Calculated properties

BaCo₂CO (No. 69); GGA-PBE; magnetic moment 0.02 μB per atom
Y4Sc3InN8 (P2/m), +1% uniaxial strain along [001]; GGA-PBEsol; volume per atom 13.0 Å^3/atom
Ga₃PAs₂ (No. 186), +1.6% (10-10) biaxial strain, out-of-plane dimension fixed; LAK; computed minimum direct energy gap 1.448 eV
bcc Fe; AM05; DOS within ~0.2 eV of E_F 0.939 states/eV per atom; average Fermi velocity 4.130 10⁵ m/s; spin polarisation in the vicinity of the Fermi level 45.79 %; G_VRH 101.0 GPa; isotropic Young's modulus in the Voigt–Reuss–Hill (VRH) scheme 263.9 GPa; C11 324.7 GPa; vs experiment: shear modulus = 80 GPa (99.9+% purity), Young's modulus = 207 GPa (ingot iron), C11 = 242 GPa (bcc α)
In2PSb (P3m1), +1% uniaxial strain along [0001]; GGA-PBE; lowest optical phonon frequency at Γ (imaginary shown as negative) 38.51 cm^-1
Ag-Cu-Al compound AgCu₂Al (No. 166), 4.5 GPa; LDA; DOS within ~0.2 eV of E_F 0.249 states/eV per atom
tin selenide (SnSe₂), 2D slab, cell parameters taken from ZrSe₂; PBE0@PBE; ionization potential 6.63 eV
CrH2 (Fm-3m); GGA-PBE (remark: not the ground state); DOS within ~0.2 eV of E_F 0.492 states/eV per atom; average Fermi velocity 3.613 10⁵ m/s; spin polarisation in the vicinity of the Fermi level 22.82 %
barium zirconium lead oxide (Ba₂ZrPbO₆) (No. 123); GGA-PBEsol; computed E_g 1.15 eV
MoWO5 (I4mm), at 20 GPa; PET-OMAD-S (machine-learned potential); volume per atom 13.1 Å^3/atom
Ag; GGA-PBE; bulk modulus B 91 GPa; vs experiment: bulk modulus = 103.6 GPa
tetragonal Mn2Sb (P4/nmm), -2.4% biaxial strain in the (001) plane, other dimensions held; LDA; magnetic moment 0.00 μB per atom; vs experiment: unstrained Mn2Sb (tetragonal, P4/nmm): saturation moment per atom = 0.627 μB
barium aluminum tin oxide (BaAl₂SnO₆) (No. 121); r²SCAN; computed minimum direct energy gap 1.376 eV
aluminum tantalum oxide (AlTaO₄) (No. 115); GGA-PBE; computed E_g 3.13 eV
HfSSe, 2D slab; HSE; EA 4.80 eV
strontium zirconium oxide (SrZrO₃) (No. 99); GGA-PBEsol; volume per atom 14.2 Å^3/atom; vs experiment: SrZrO3 (Pnma): volume = 13.79 Å³/atom (diffraction)